Benchmark for stringhamite (CaCuSiO4·H2O)

Volume: calculated: r2SCAN+U 10.51 Å³/atom; r2SCAN meta-GGA 10.5 Å³/atom | lab: 10.56 Å³/atom (diffraction)
Density: calculated: r2SCAN meta-GGA 3.38 g/cm³; r2SCAN+U 3.38 g/cm³ | lab: 3.359 g/cm³ (stringhamite, calculated from unit cell, X-ray)